Simulation summary

Task: estimate the r2SCAN result for trigonal SrEuCd2Pb2 (#156).
Answer: V/N 30 A^3/atom

Q: What does r2SCAN+rVV10 give for monoclinic Rb3LaY2Te6 (#12)?
A: The V/N is 38 A^3/atom.

Q: What does r2SCAN give for cubic ZrIn6 (#225)?
A: The V/N is 25 A^3/atom.

Q: What does r2SCAN+rVV10 give for Ba3TiSb3 (Cmce)?
A: The V/N is 39 A^3/atom.

Task: estimate the r2SCAN result for tetragonal Li2Mn2As2H (#139).
Answer: V/N 15 A^3/atom

Task: estimate the r2SCAN result for trigonal Tl2Pt3SnS6 (#164).
Answer: V/N 24 A^3/atom

Q: What does r2SCAN give for hexagonal TbNb6Sn6 (#191)?
A: The V/N is 21 A^3/atom.
In experiments on it, the volume is 21.12 Å³/atom (293 K, diffraction).

Q: What does r2SCAN+rVV10 give for rhombohedral FrIBr2 (#166)?
A: The V/N is 40 A^3/atom.

Task: estimate the r2SCAN+U+rVV10 result for cubic Cs2TlMnBr6 (#225).
Answer: V/N 34 A^3/atom

Task: estimate the r2SCAN+U result for monoclinic Cr2P5O15 (#13).
Answer: V/N 12 A^3/atom

Task: estimate the r2SCAN+rVV10 result for tetragonal CaNbRh (#129).
Answer: V/N 21 A^3/atom

Task: estimate the r2SCAN result for In5Ga5Bi (P-6m2).
Answer: V/N 24 A^3/atom